{"compound": "Cu₂HgGeS₂Te₂", "space_group": "Fmm2", "system": "+1.6% biaxial strain in the (010) plane", "method": "DFT-r2SCAN", "average volume per atom [Å3/atom]": 24.7}
{"compound": "ordered Hf₀.₅Zr₀.₅TiP", "space_group": "I4mm", "method": "DFT-PBEsol", "average volume per atom [Å3/atom]": 15.8}
{"compound": "ordered ScNbSn₀.₇₅Ge₀.₂₅", "space_group": "I4mm", "method": "PET-OMat-S (machine-learned potential)", "average volume per atom [Å3/atom]": 21.2}
{"compound": "BiSbV₂O₈", "space_group": "P2", "system": "+3% biaxial strain in the (100) plane", "method": "DFT-PBEsol", "average volume per atom [Å3/atom]": 16.8}
{"compound": "Ag₄Hg", "space_group": "Immm", "method": "DFT-r2SCAN", "average volume per atom [Å3/atom]": 18.1}
{"compound": "alpha-Sn", "system": "+1% biaxial strain in the (110) plane", "method": "PBEsol+D3(BJ)", "average volume per atom [Å3/atom]": 34.4, "experiment": "unstrained Sn (Fd-3m): volume 34.19 Å³/atom (diffraction)"}
{"compound": "BaSrCa2O2Se2", "space_group": "P3m1", "method": "DFT (LDA)", "average volume per atom [Å3/atom]": 24.8}
{"compound": "layered LiCoO₂", "method": "DFT-r2SCAN", "average volume per atom [Å3/atom]": 7.9, "experiment": "volume 8.04 Å³/atom (298 K, diffraction)"}
{"compound": "BiSbTe₃", "space_group": "Cm", "method": "PET-OMAD-S+D3(BJ) (machine-learned potential)", "average volume per atom [Å3/atom]": 31.1}
{"compound": "Ca₃Cu₂Zn₂P₄", "space_group": "P-3m1", "system": "-4.5% uniaxial strain along [0001]", "method": "MN15", "average volume per atom [Å3/atom]": 18.2, "experiment": "unstrained Ca3Cu2Zn2P4 (P-3m1): volume 18.71 Å³/atom (diffraction)"}
{"compound": "ordered Ag₂SnSTe₁.₅Se₀.₅", "space_group": "P1", "method": "DFT-PBEsol", "average volume per atom [Å3/atom]": 28.2}
{"compound": "Lu₃CuO₆", "space_group": "P-1", "system": "+2% uniaxial strain along [100]", "method": "r²SCAN+D4", "average volume per atom [Å3/atom]": 12.2}
{"compound": "Pb₂Zn₃S₂Se₃", "space_group": "R3m", "method": "SOGGA", "average volume per atom [Å3/atom]": 25.9}
{"compound": "ordered Hf₀.₅Zr₀.₅S₂", "space_group": "P2/m", "system": "-1% uniaxial strain along [010]", "method": "rVV10", "average volume per atom [Å3/atom]": 23.0}
{"compound": "ordered Hf₀.₇₅Ti₀.₂₅P", "space_group": "P3m1", "method": "rev-vdW-DF2", "average volume per atom [Å3/atom]": 17.3}
{"compound": "TlBiF₄", "space_group": "R-3m", "method": "DFT-r2SCAN", "remark": "doubtful: two programs disagree under PBEsol", "average volume per atom [Å3/atom]": 18.3}